Relaxed structures from a DFT study of interstitial Pt in Sc2O3 (Ia-3)

They can include metastable forms and reference structures, such as a clean host or a free molecule. Learned potentials proposed many of the starting structures, and made any amorphous part.

A periodic cell (O48PtSc32, charge +1, atomic moments summing to 0.9 μB), relaxed in r2SCAN with forces of up to 0.15 eV/Å left:
81
Lattice="0 0 -9.8336 0 9.8336 0 9.8336 0 0" pbc="T T T"
Sc 7.377 2.1 -9.786
Sc 0.001 4.887 -9.813
Sc 4.903 4.886 -9.799
Sc 7.388 6.976 -9.807
Sc 2.43 7.682 -9.813
Sc 4.923 9.823 -9.791
Sc 9.801 9.8 -9.803
O 3.507 1.278 -8.908
O 6.295 3.603 -8.875
O 1.394 6.171 -8.873
O 8.454 8.491 -8.892
O 3.96 8.413 -8.575
O 8.891 1.365 -8.523
O 0.926 3.497 -8.517
O 5.86 6.264 -8.544
O 3.598 3.982 -8.432
O 8.549 5.813 -8.413
O 1.268 8.858 -8.428
O 6.16 0.902 -8.31
Sc 4.879 2.509 -7.755
Sc 0.011 7.324 -7.705
Sc 2.728 0.001 -7.414
Sc 7.028 4.875 -7.355
Sc 7.802 9.777 -7.41
Sc 2.092 4.897 -7.341
Sc 4.901 7.289 -7.067
Sc 9.816 2.441 -7.002
O 6.321 8.704 -6.454
O 1.251 0.927 -6.293
O 8.541 3.951 -6.278
O 3.622 5.844 -6.287
O 3.856 1.505 -6.23
O 5.849 3.466 -6.19
O 0.964 6.301 -6.176
O 8.933 8.4 -6.202
O 6.316 6.133 -5.857
O 3.599 8.599 -5.95
O 8.379 1.248 -5.847
O 1.373 3.609 -5.823
Sc 5.151 0.17 -5.565
Sc 2.383 2.126 -4.856
Sc 7.387 2.803 -4.91
Sc 0.019 4.907 -4.891
Sc 4.913 4.893 -4.902
Sc 2.505 7.07 -4.888
Sc 7.425 7.629 -4.936
Sc 9.805 9.805 -4.919
O 6.231 1.199 -4.032
O 3.519 3.654 -3.981
O 8.461 6.165 -3.968
O 1.384 8.541 -3.973
O 0.81 1.368 -3.614
O 8.887 3.511 -3.607
O 3.984 6.286 -3.598
O 6.01 8.193 -3.557
O 6.22 3.954 -3.512
O 1.306 5.859 -3.519
O 8.568 8.858 -3.515
Pt 4.544 9.556 -3.221
O 3.334 1.278 -3.112
Sc 9.828 7.332 -2.8
Sc 4.935 2.529 -2.713
Sc 2.79 4.902 -2.456
Sc 7.742 4.892 -2.442
Sc 1.896 9.828 -2.393
Sc 7.092 9.752 -2.391
Sc 9.791 2.453 -2.074
Sc 4.938 7.225 -2.018
O 8.536 0.908 -1.361
O 1.273 3.957 -1.389
O 3.559 8.868 -1.368
O 3.971 3.537 -1.256
O 6.218 5.772 -1.347
O 8.896 6.272 -1.274
O 5.905 1.419 -1.221
O 0.88 8.399 -1.25
O 1.309 1.283 -0.87
O 8.424 3.603 -0.905
O 3.511 6.168 -0.902
O 6.302 8.508 -0.872
Sc 2.429 2.796 -0.002

A periodic cell (O48PtSc32, charge +4), relaxed in HSE06 with forces of up to 0.35 eV/Å left:
81
Lattice="0 0 -9.8336 0 9.8336 0 9.8336 0 0" pbc="T T T"
O 3.534 1.289 -8.903
O 6.289 3.624 -8.936
O 1.422 6.194 -8.897
O 8.323 8.509 -8.755
O 8.9 1.406 -8.558
O 3.945 8.432 -8.565
O 0.958 3.524 -8.548
O 3.644 3.993 -8.471
O 6.015 6.431 -8.52
O 1.295 8.924 -8.477
O 6.203 0.975 -8.445
O 8.524 5.997 -8.318
Sc 4.878 2.449 -7.743
Sc 0.26 7.375 -7.718
Sc 2.806 0.035 -7.389
Sc 7.721 0.242 -7.377
Sc 7.048 4.657 -7.387
Sc 2.129 4.87 -7.375
Pt 7.386 7.376 -7.382
Sc 0.058 2.455 -7.022
Sc 4.674 7.365 -7.046
O 6.243 8.741 -6.444
O 1.291 0.911 -6.292
O 8.568 3.928 -6.319
O 3.64 5.815 -6.287
O 3.978 1.38 -6.216
O 5.869 3.496 -6.205
O 0.991 6.306 -6.199
O 8.757 8.307 -6.241
O 6.448 6.23 -6.013
O 1.401 3.615 -5.86
O 3.512 8.545 -5.867
O 8.481 1.279 -5.828
Sc 0.045 0.038 -4.854
Sc 4.858 0.03 -4.879
Sc 2.462 2.103 -4.924
Sc 7.393 2.79 -4.884
Sc 4.882 4.843 -4.889
Sc 0.019 4.901 -4.914
Sc 2.464 7.009 -4.876
Sc 7.38 7.706 -4.674
O 6.295 1.276 -4.007
O 3.547 3.613 -3.986
O 1.396 8.534 -3.974
O 8.447 6.186 -3.942
O 0.947 1.374 -3.626
O 8.906 3.519 -3.628
O 4.009 6.28 -3.643
O 5.83 8.465 -3.639
O 3.629 0.931 -3.543
O 6.219 3.962 -3.538
O 1.305 5.848 -3.531
O 8.56 8.883 -3.511
Sc 4.928 2.446 -2.814
Sc 0.048 7.362 -2.803
Sc 7.024 0.042 -2.464
Sc 2.818 4.911 -2.47
Sc 7.744 4.864 -2.468
Sc 2.117 9.827 -2.459
Sc 0.009 2.457 -2.115
Sc 4.887 7.377 -2.128
O 8.55 0.942 -1.393
O 1.306 3.974 -1.387
O 6.208 5.855 -1.419
O 3.631 8.89 -1.399
O 5.864 1.385 -1.302
O 3.989 3.531 -1.304
O 8.939 6.273 -1.291
O 0.927 8.457 -1.288
O 3.541 6.204 -0.955
O 6.321 8.553 -0.989
O 1.39 1.291 -0.944
O 8.474 3.629 -0.925
Sc 7.39 7.034 -0.258
Sc 0.077 4.875 -0.051
Sc 4.891 4.866 -0.075
Sc 2.471 7.73 -0.054
Sc 4.916 0.005 -0.016
Sc 0.055 0.062 -0.044
Sc 7.378 2.114 -0.047
Sc 2.474 2.802 -0.007

A periodic cell (O48PtSc32, charge +3, net moment 1 μB), relaxed in HSE06:
81
Lattice="0 0 -9.8336 0 9.8336 0 9.8336 0 0" pbc="T T T"
O 3.537 1.279 -8.907
O 6.279 3.581 -8.938
O 1.409 6.208 -8.89
O 8.359 8.503 -8.753
O 5.839 6.264 -8.596
O 3.954 8.431 -8.562
O 8.911 1.408 -8.549
O 0.943 3.54 -8.548
O 3.628 3.97 -8.466
O 1.306 8.921 -8.473
O 6.22 0.946 -8.436
O 8.486 5.976 -8.361
Sc 4.883 2.43 -7.749
Sc 0.228 7.404 -7.7
Sc 2.814 0.025 -7.385
Sc 7.764 0.22 -7.351
Sc 7.005 4.684 -7.412
Sc 2.122 4.879 -7.379
Pt 7.384 7.369 -7.382
Sc 4.708 7.335 -7.064
Sc 0.053 2.475 -7.015
O 6.283 8.762 -6.403
O 1.308 0.935 -6.297
O 8.55 3.959 -6.328
O 3.629 5.817 -6.291
O 3.992 1.365 -6.216
O 5.858 3.496 -6.215
O 0.982 6.307 -6.202
O 8.93 8.473 -6.168
O 6.41 6.236 -6.011
O 1.398 3.625 -5.857
O 3.527 8.53 -5.874
O 8.49 1.324 -5.826
Sc 0.047 0.03 -4.876
Sc 4.884 0.01 -4.894
Sc 2.47 2.103 -4.925
Sc 7.391 2.806 -4.894
Sc 0.01 4.913 -4.923
Sc 4.893 4.862 -4.9
Sc 2.461 7.014 -4.88
Sc 7.428 7.748 -4.713
O 6.308 1.273 -4.005
O 3.554 3.617 -3.998
O 8.45 6.203 -3.957
O 1.411 8.542 -3.959
O 0.971 1.395 -3.615
O 8.907 3.527 -3.63
O 4.002 6.284 -3.65
O 5.859 8.455 -3.637
O 3.644 0.922 -3.549
O 6.218 3.965 -3.546
O 1.3 5.848 -3.532
O 8.57 8.893 -3.478
Sc 4.928 2.445 -2.818
Sc 0.05 7.366 -2.794
Sc 2.123 0.002 -2.458
Sc 7.025 0.032 -2.454
Sc 2.813 4.902 -2.472
Sc 7.744 4.872 -2.477
Sc 0.008 2.459 -2.112
Sc 4.886 7.371 -2.137
O 6.199 5.845 -1.452
O 8.551 0.939 -1.384
O 1.291 3.982 -1.381
O 3.636 8.89 -1.398
O 5.862 1.377 -1.3
O 3.965 3.509 -1.315
O 8.91 6.283 -1.294
O 0.934 8.454 -1.281
O 3.524 6.197 -0.971
O 6.319 8.535 -0.973
O 1.381 1.288 -0.932
O 8.461 3.631 -0.925
Sc 7.341 6.991 -0.217
Sc 4.889 4.874 -0.054
Sc 0.043 0.043 -0.03
Sc 7.378 2.099 -0.037
Sc 2.466 2.802 -0.006
Sc 0.052 4.894 -0.037
Sc 2.474 7.725 -0.05
Sc 4.926 9.825 -0.007

A periodic cell (O48PtSc32, charge +2), relaxed in HSE06:
81
Lattice="0 0 -9.8336 0 9.8336 0 9.8336 0 0" pbc="T T T"
Sc 4.845 0.06 -9.801
Sc 7.403 2.171 -9.809
Sc 7.3 6.911 -9.738
Sc 0.269 0.262 -9.606
O 8.462 8.615 -9.123
O 3.501 1.31 -8.891
O 6.3 3.642 -8.887
O 1.366 6.226 -8.933
O 0.911 3.551 -8.565
O 3.992 8.459 -8.574
O 6.194 0.953 -8.469
O 8.889 1.441 -8.467
O 8.511 5.876 -8.452
O 5.814 6.276 -8.525
O 3.62 3.985 -8.448
O 1.338 8.878 -8.416
Sc 0 7.378 -7.771
Sc 4.913 2.476 -7.725
Sc 2.83 0.008 -7.356
Sc 7.706 0.027 -7.386
Sc 2.095 4.926 -7.395
Sc 7.005 4.891 -7.343
Sc 9.828 2.485 -6.984
Sc 4.919 7.373 -7.032
O 1.284 0.935 -6.325
O 8.522 3.959 -6.307
O 3.63 5.856 -6.334
O 0.924 6.313 -6.258
O 8.883 8.464 -6.292
O 6.205 8.897 -6.341
O 3.964 1.385 -6.227
O 5.852 3.52 -6.205
O 1.393 3.628 -5.888
O 6.312 6.21 -5.865
O 3.526 8.531 -5.903
O 8.428 1.273 -5.826
Sc 9.825 4.886 -4.97
Sc 2.481 7 -4.983
Sc 7.418 7.709 -4.96
Sc 4.863 9.823 -5.002
Sc 2.44 2.106 -4.931
Sc 7.372 2.798 -4.903
Sc 4.918 4.923 -4.942
Sc 0.008 9.822 -4.935
O 6.148 1.332 -4.047
O 3.514 3.635 -4.003
O 8.494 6.175 -4.029
O 1.455 8.505 -3.997
O 5.857 8.307 -3.727
O 3.57 0.95 -3.56
O 0.901 1.383 -3.642
O 8.877 3.532 -3.635
O 1.339 5.779 -3.625
O 3.968 6.295 -3.641
O 6.193 4.005 -3.538
O 8.681 8.755 -3.526
Sc 0.151 7.233 -2.938
Sc 4.852 2.54 -2.847
Sc 2.079 0.023 -2.492
Pt 6.112 0.049 -2.521
Sc 2.813 4.909 -2.486
Sc 7.701 4.949 -2.494
Sc 0.019 2.517 -2.131
Sc 4.844 7.32 -2.128
Sc 8.329 8.979 -1.567
O 1.271 4.041 -1.403
O 6.172 5.867 -1.365
O 3.546 8.872 -1.379
O 3.952 3.564 -1.308
O 8.808 6.484 -1.345
O 0.717 8.595 -1.319
O 8.721 1.003 -1.222
O 5.875 1.573 -1.249
O 1.49 1.371 -0.962
O 8.439 3.697 -0.962
O 3.494 6.214 -0.956
O 6.301 8.566 -0.981
Sc 2.471 2.884 -0.007
Sc 4.889 4.905 0
Sc 9.831 4.939 -0.013
Sc 2.459 7.734 0

A periodic cell (O48PtSc32, charge +1, net moment 1 μB), relaxed in HSE06:
81
Lattice="0 0 -9.8336 0 9.8336 0 9.8336 0 0" pbc="T T T"
Sc 2.509 7.63 -9.822
Sc 0.222 0.159 -9.198
O 3.473 1.252 -8.901
O 6.285 3.605 -8.923
O 1.395 6.14 -8.893
O 8.516 8.597 -8.792
O 0.936 3.474 -8.555
O 5.88 6.292 -8.569
O 6.171 0.93 -8.464
O 8.782 1.49 -8.517
O 3.621 3.946 -8.477
O 8.537 5.851 -8.464
O 4.011 8.408 -8.547
O 1.399 8.715 -8.312
Sc 4.901 2.441 -7.745
Sc 9.818 7.291 -7.685
Sc 2.113 4.878 -7.398
Sc 7.01 4.899 -7.407
Sc 7.646 0 -7.333
Sc 2.882 9.779 -7.343
Sc 9.794 2.508 -6.994
Sc 4.925 7.325 -7.045
O 1.244 0.906 -6.432
O 8.515 3.977 -6.312
O 3.63 5.817 -6.332
O 6.188 8.858 -6.318
O 3.966 1.358 -6.228
O 5.845 3.505 -6.234
O 0.943 6.259 -6.212
O 8.874 8.419 -6.176
O 1.371 3.6 -5.88
O 6.303 6.176 -5.877
O 3.543 8.495 -5.862
O 8.428 1.278 -5.842
Sc 2.457 2.102 -4.958
Sc 9.821 4.888 -4.951
Sc 0.006 9.819 -4.958
Sc 7.344 2.795 -4.916
Sc 4.914 4.888 -4.938
Sc 2.472 6.973 -4.95
Sc 7.349 7.683 -4.936
Sc 4.889 9.805 -4.948
O 6.221 1.286 -4.04
O 3.514 3.598 -4.009
O 8.437 6.171 -4.01
O 1.385 8.503 -4.042
O 0.988 1.413 -3.694
O 8.885 3.543 -3.659
O 5.803 8.411 -3.662
O 3.614 0.905 -3.561
O 1.305 5.779 -3.576
O 3.974 6.268 -3.637
O 6.192 3.956 -3.535
O 8.48 8.864 -3.548
Sc 0.024 7.221 -2.896
Sc 4.874 2.452 -2.843
Sc 6.818 -0.001 -2.521
Sc 2.823 4.886 -2.477
Sc 7.707 4.904 -2.459
Sc 2.172 9.754 -2.527
Sc 0.011 2.531 -2.202
Sc 4.918 7.332 -2.115
O 8.254 1.27 -1.793
Pt 9.473 9.559 -1.706
O 1.302 3.951 -1.401
O 6.223 5.859 -1.392
O 1.1 8.195 -1.374
O 3.649 8.855 -1.404
O 5.731 1.363 -1.304
O 3.967 3.517 -1.313
O 8.897 6.279 -1.321
O 3.551 6.166 -0.954
O 1.301 1.197 -0.88
O 8.44 3.653 -0.939
O 6.299 8.537 -0.946
Sc 7.303 2.13 -0.058
Sc 2.468 2.805 -0.007
Sc 4.935 4.905 -0.023
Sc 9.827 4.893 -0.013
Sc 7.42 7.063 -0.028
Sc 4.889 9.803 -0.003

A periodic cell (O48PtSc32), relaxed in HSE06:
81
Lattice="0 0 -9.8336 0 9.8336 0 9.8336 0 0" pbc="T T T"
Sc 4.879 0.022 -9.8
Sc 9.789 0.019 -9.812
Sc 7.41 2.062 -9.788
Sc 2.398 2.794 -9.807
Sc 9.794 4.932 -9.82
Sc 2.315 7.829 -9.821
Pt 4.468 6.449 -9.377
O 3.489 1.289 -8.879
O 1.313 6.244 -8.885
O 8.424 8.555 -8.883
O 6.405 3.599 -8.784
O 8.886 1.385 -8.509
O 0.917 3.553 -8.536
O 3.645 3.854 -8.47
O 6.193 0.933 -8.42
O 8.533 5.845 -8.438
O 3.953 8.588 -8.427
O 1.232 8.93 -8.416
O 6.11 6.621 -8.273
Sc 4.895 2.444 -7.661
Sc 9.79 7.368 -7.708
Sc 2.159 4.952 -7.433
Sc 2.768 0.039 -7.346
Sc 7.015 4.967 -7.297
Sc 7.695 9.823 -7.34
Sc 9.81 2.488 -7.009
Sc 4.875 7.441 -6.856
O 1.239 0.966 -6.282
O 8.513 3.996 -6.287
O 3.603 5.859 -6.257
O 3.936 1.4 -6.179
O 5.835 3.547 -6.167
O 0.932 6.315 -6.219
O 8.853 8.448 -6.181
O 6.186 8.943 -6.217
O 1.374 3.649 -5.881
O 8.41 1.306 -5.842
O 3.474 8.572 -5.78
O 6.263 6.221 -5.724
Sc 9.824 4.934 -4.95
Sc 4.871 0.005 -4.874
Sc 9.793 0.013 -4.903
Sc 2.402 2.122 -4.92
Sc 7.348 2.815 -4.901
Sc 4.883 4.922 -4.869
Sc 2.415 7.023 -4.9
Sc 7.339 7.752 -4.86
O 6.268 1.287 -3.966
O 3.488 3.617 -4.008
O 8.446 6.23 -3.986
O 1.341 8.549 -3.959
O 0.896 1.401 -3.614
O 8.882 3.533 -3.641
O 1.239 5.861 -3.553
O 3.933 6.302 -3.615
O 5.8 8.459 -3.58
O 3.568 0.936 -3.529
O 6.178 3.946 -3.483
O 8.498 8.917 -3.501
Sc 4.86 2.412 -2.879
Sc 9.803 7.391 -2.811
Sc 2.693 4.893 -2.499
Sc 7.757 4.927 -2.497
Sc 2.052 0.024 -2.448
Sc 6.987 0.019 -2.438
Sc 9.788 2.466 -2.099
Sc 4.838 7.382 -2.084
O 6.227 5.803 -1.469
O 8.505 0.945 -1.363
O 3.821 3.423 -1.396
O 1.208 3.965 -1.392
O 3.574 8.953 -1.354
O 8.885 6.316 -1.295
O 0.857 8.496 -1.292
O 5.821 1.5 -1.248
O 3.181 6.281 -1.096
O 6.305 8.596 -0.953
O 1.335 1.295 -0.925
O 8.374 3.626 -0.939
Sc 5.21 4.341 -0.341
Sc 7.374 7.075 -0.017

A periodic cell (O48PtSc32, charge -1, net moment 1 μB), relaxed in HSE06 with forces of up to 0.16 eV/Å left:
81
Lattice="0 0 -9.8336 0 9.8336 0 9.8336 0 0" pbc="T T T"
Sc 2.516 7.626 -9.804
Sc 0.26 0.133 -9.388
O 3.492 1.269 -8.865
O 6.31 3.594 -8.932
O 1.423 6.129 -8.87
O 8.473 8.542 -8.72
O 8.836 1.455 -8.566
O 5.875 6.29 -8.565
O 6.191 0.928 -8.47
O 0.974 3.471 -8.537
O 3.661 3.967 -8.459
O 8.558 5.846 -8.477
O 4.008 8.421 -8.523
O 1.394 8.731 -8.316
Sc 4.925 2.437 -7.746
Sc 9.824 7.308 -7.69
Sc 2.127 4.873 -7.381
Sc 7.029 4.911 -7.431
Sc 7.677 9.821 -7.363
Sc 2.859 9.794 -7.338
Sc 9.814 2.481 -7.011
Sc 4.934 7.326 -7.049
O 1.268 0.922 -6.381
O 8.534 3.978 -6.321
O 3.632 5.822 -6.314
O 6.184 8.865 -6.327
O 3.968 1.366 -6.215
O 5.861 3.505 -6.236
O 0.954 6.26 -6.202
O 8.901 8.406 -6.203
O 8.433 1.295 -5.878
O 1.377 3.597 -5.864
O 6.301 6.162 -5.89
O 3.521 8.497 -5.858
Sc 7.354 7.704 -4.96
Sc 2.442 2.074 -4.933
Sc 7.361 2.791 -4.909
Sc 4.926 4.887 -4.936
Sc 9.828 4.896 -4.935
Sc 2.457 6.983 -4.922
Sc 4.865 9.802 -4.932
Sc 9.803 9.806 -4.942
O 6.186 1.304 -4.079
O 3.517 3.592 -4.008
O 8.436 6.189 -3.998
O 1.354 8.502 -4.007
O 8.393 8.938 -3.754
O 0.957 1.393 -3.672
O 8.912 3.556 -3.655
O 5.764 8.397 -3.666
O 1.315 5.783 -3.566
O 3.974 6.258 -3.636
O 3.58 0.893 -3.541
O 6.204 3.95 -3.536
Sc 9.828 7.271 -2.859
Sc 4.867 2.434 -2.849
Sc 2.826 4.89 -2.47
Sc 6.798 9.821 -2.527
Sc 7.744 4.88 -2.448
Sc 2.065 9.77 -2.432
Sc 0.018 2.47 -2.17
Sc 4.902 7.345 -2.101
O 8.192 1.404 -1.911
Pt 9.099 9.359 -1.623
O 1.326 3.971 -1.389
O 6.255 5.866 -1.416
O 3.629 8.87 -1.392
O 5.697 1.354 -1.298
O 3.997 3.533 -1.316
O 8.965 6.18 -1.33
O 1.145 8.236 -1.291
O 1.428 1.298 -0.899
O 8.466 3.647 -0.89
O 3.568 6.162 -0.946
O 6.189 8.512 -0.916
Sc 7.334 2.096 -0.099
Sc 7.519 7.145 -0.121
Sc 2.496 2.821 -0.014
Sc 0.016 4.875 -0.002
Sc 4.981 4.92 -0.024
Sc 4.87 9.803 0

A periodic cell (O48PtSc32, charge -2), relaxed in HSE06 with forces of up to 0.17 eV/Å left:
81
Lattice="0 0 -9.8336 0 9.8336 0 9.8336 0 0" pbc="T T T"
Sc 2.426 2.77 -9.777
Sc 9.831 4.922 -9.823
Sc 7.41 7.007 -9.777
Sc 4.906 9.78 -9.811
Sc 9.824 9.816 -9.812
Sc 7.398 1.983 -9.735
Sc 4.519 5.134 -9.611
O 3.534 1.265 -8.856
O 1.473 6.205 -8.878
O 8.461 8.528 -8.858
O 6.452 3.41 -8.607
O 8.929 1.311 -8.465
O 0.945 3.542 -8.488
O 5.794 6.374 -8.499
O 3.947 8.436 -8.514
O 6.203 0.802 -8.392
O 8.607 5.899 -8.371
O 1.296 8.913 -8.424
O 3.6 3.887 -8.298
Sc 0.025 7.392 -7.675
Sc 4.95 2.438 -7.645
Sc 7.049 4.911 -7.354
Sc 2.801 0.019 -7.335
Sc 2.119 4.923 -7.306
Sc 7.747 9.777 -7.295
Sc 0.002 2.451 -6.997
Sc 4.923 7.42 -6.974
O 1.291 0.954 -6.261
O 8.57 3.967 -6.287
O 3.657 5.909 -6.279
O 3.943 1.433 -6.164
O 0.986 6.304 -6.208
O 8.946 8.471 -6.19
O 6.208 8.914 -6.198
O 5.849 3.581 -6.125
O 6.353 6.249 -5.976
O 8.445 1.286 -5.823
O 1.425 3.624 -5.833
O 3.514 8.599 -5.831
Sc 9.809 0.006 -4.881
Sc 4.91 0.101 -4.872
Sc 2.48 2.155 -4.85
Sc 7.361 2.806 -4.914
Sc 0.066 4.912 -4.918
Sc 2.454 7.059 -4.915
Sc 5.076 5.105 -4.743
Sc 7.24 7.674 -4.745
O 8.705 6.336 -4.195
O 1.393 8.583 -3.953
O 6.319 1.334 -3.933
O 3.563 3.689 -3.907
O 0.932 1.419 -3.593
O 8.906 3.583 -3.603
O 6.238 3.861 -3.567
O 3.807 6.37 -3.614
O 3.617 1.035 -3.468
O 1.291 5.851 -3.51
O 6.307 6.38 -3.451
O 5.689 8.713 -3.54
O 8.493 8.908 -3.49
Sc 7.679 5.142 -2.799
Sc 0.033 7.397 -2.83
Sc 4.942 2.551 -2.699
Sc 2.12 0.041 -2.433
Sc 6.981 0.03 -2.432
Sc 2.772 4.922 -2.45
Sc 5.005 7.309 -2.225
Sc 9.808 2.487 -2.055
O 1.263 3.995 -1.366
O 3.604 8.95 -1.357
O 8.537 0.889 -1.346
O 8.922 6.34 -1.344
O 0.943 8.477 -1.278
O 5.841 1.353 -1.223
O 3.837 3.534 -1.19
O 3.487 6.297 -0.995
O 1.369 1.297 -0.901
O 6.305 8.436 -0.937
O 8.634 3.438 -0.669
Pt 6.649 4.629 -0.691
Sc 2.443 7.793 -0.003

A periodic cell (O48PtSc32, charge +4), relaxed in DD-RSH-CAM with forces of up to 0.12 eV/Å left:
81
Lattice="0 0 -9.8336 0 9.8336 0 9.8336 0 0" pbc="T T T"
O 3.538 1.291 -8.901
O 6.288 3.629 -8.927
O 1.417 6.196 -8.895
O 8.308 8.499 -8.744
O 8.898 1.401 -8.556
O 3.938 8.437 -8.561
O 6.206 0.983 -8.45
O 0.959 3.532 -8.547
O 3.643 3.99 -8.478
O 6.022 6.445 -8.512
O 1.292 8.915 -8.478
O 8.515 6.006 -8.306
Sc 4.876 2.448 -7.741
Sc 0.259 7.368 -7.715
Sc 2.802 0.036 -7.39
Sc 7.718 0.244 -7.383
Sc 7.051 4.663 -7.381
Sc 2.133 4.868 -7.374
Pt 7.385 7.367 -7.381
Sc 0.059 2.456 -7.023
Sc 4.677 7.37 -7.048
O 6.255 8.732 -6.459
O 1.293 0.915 -6.286
O 8.563 3.922 -6.313
O 3.644 5.823 -6.286
O 8.747 8.293 -6.253
O 3.976 1.373 -6.217
O 5.872 3.504 -6.209
O 0.998 6.301 -6.203
O 6.46 6.239 -6.018
O 1.398 3.614 -5.863
O 3.519 8.542 -5.869
O 8.481 1.277 -5.836
Sc 0.044 0.044 -4.851
Sc 4.854 0.028 -4.874
Sc 2.462 2.105 -4.922
Sc 7.392 2.787 -4.881
Sc 4.875 4.838 -4.889
Sc 0.021 4.899 -4.912
Sc 2.464 7.01 -4.874
Sc 7.386 7.702 -4.675
O 6.289 1.277 -4.003
O 3.55 3.611 -3.984
O 1.389 8.534 -3.974
O 8.453 6.19 -3.934
O 0.949 1.37 -3.624
O 8.904 3.522 -3.627
O 4.006 6.273 -3.641
O 5.839 8.465 -3.641
O 3.627 0.932 -3.547
O 6.219 3.961 -3.545
O 1.306 5.85 -3.535
O 8.558 8.882 -3.517
Sc 4.925 2.446 -2.813
Sc 0.052 7.361 -2.799
Sc 7.026 0.043 -2.461
Sc 2.816 4.91 -2.471
Sc 7.743 4.861 -2.469
Sc 2.12 9.828 -2.46
Sc 0.01 2.458 -2.118
Sc 4.884 7.377 -2.131
O 8.55 0.944 -1.386
O 1.309 3.972 -1.383
O 6.211 5.856 -1.413
O 3.629 8.888 -1.395
O 5.866 1.382 -1.304
O 3.987 3.534 -1.306
O 8.93 6.273 -1.289
O 0.93 8.465 -1.289
O 3.547 6.204 -0.957
O 6.316 8.548 -0.995
O 1.386 1.293 -0.946
O 8.481 3.628 -0.928
Sc 7.383 7.035 -0.255
Sc 0.082 4.876 -0.057
Sc 4.891 4.861 -0.079
Sc 2.472 7.728 -0.056
Sc 4.914 0.005 -0.018
Sc 0.059 0.067 -0.041
Sc 7.377 2.118 -0.049
Sc 2.474 2.8 -0.008

A periodic cell (O48PtSc32, charge +3, net moment 1 μB), relaxed in DD-RSH-CAM:
81
Lattice="0 0 -9.8336 0 9.8336 0 9.8336 0 0" pbc="T T T"
O 3.543 1.28 -8.903
O 6.279 3.583 -8.93
O 1.399 6.21 -8.888
O 8.353 8.495 -8.745
O 5.842 6.266 -8.59
O 3.949 8.435 -8.558
O 8.91 1.4 -8.548
O 0.947 3.545 -8.546
O 3.626 3.966 -8.47
O 1.305 8.915 -8.475
O 6.224 0.951 -8.44
O 8.476 5.981 -8.354
Sc 4.884 2.429 -7.747
Sc 0.223 7.401 -7.699
Sc 2.812 0.025 -7.384
Sc 7.764 0.215 -7.356
Sc 7.006 4.689 -7.407
Sc 2.124 4.88 -7.38
Pt 7.384 7.369 -7.382
Sc 4.713 7.338 -7.065
Sc 0.051 2.475 -7.017
O 6.293 8.757 -6.41
O 1.309 0.939 -6.294
O 8.546 3.954 -6.324
O 3.631 5.824 -6.288
O 3.989 1.359 -6.218
O 5.859 3.505 -6.217
O 0.987 6.303 -6.206
O 8.926 8.472 -6.174
O 6.416 6.243 -6.019
O 1.392 3.624 -5.861
O 3.536 8.528 -5.875
O 8.491 1.323 -5.833
Sc 0.046 0.03 -4.879
Sc 4.882 0.013 -4.89
Sc 2.468 2.105 -4.925
Sc 7.39 2.803 -4.894
Sc 0.008 4.916 -4.925
Sc 4.888 4.858 -4.898
Sc 2.461 7.016 -4.881
Sc 7.431 7.747 -4.718
O 6.303 1.276 -4
O 3.556 3.612 -3.992
O 8.454 6.208 -3.952
O 1.405 8.539 -3.958
O 3.64 0.928 -3.553
O 0.972 1.388 -3.614
O 8.903 3.534 -3.629
O 6.22 3.963 -3.553
O 3.998 6.279 -3.647
O 5.865 8.457 -3.639
O 1.302 5.851 -3.537
O 8.566 8.891 -3.487
Sc 4.927 2.446 -2.814
Sc 0.049 7.368 -2.792
Sc 2.125 0.001 -2.46
Sc 7.027 0.031 -2.453
Sc 2.811 4.904 -2.47
Sc 7.741 4.873 -2.478
Sc 0.008 2.459 -2.116
Sc 4.887 7.37 -2.139
O 8.549 0.941 -1.378
O 1.295 3.976 -1.378
O 6.203 5.848 -1.443
O 3.634 8.886 -1.393
O 5.866 1.371 -1.301
O 3.964 3.516 -1.316
O 8.904 6.28 -1.291
O 0.938 8.459 -1.283
O 3.531 6.2 -0.972
O 6.315 8.53 -0.978
O 1.379 1.292 -0.939
O 8.466 3.629 -0.93
Sc 7.338 6.991 -0.212
Sc 4.889 4.875 -0.052
Sc 0.048 0.047 -0.032
Sc 7.378 2.102 -0.037
Sc 2.467 2.8 -0.006
Sc 0.054 4.891 -0.041
Sc 2.474 7.723 -0.049
Sc 4.928 9.823 -0.005
